{"compound": "InP", "system": "uniaxial [111] strain of -1%", "method": "PBEsol", "remark": "without LO-TO splitting", "highest optical phonon frequency at Γ [cm-1]": 299, "measured": "unstrained InP (zincblende, F-43m): highest zone-centre phonon 308.2 cm⁻¹ (4.2 K, quoted from earlier work)"}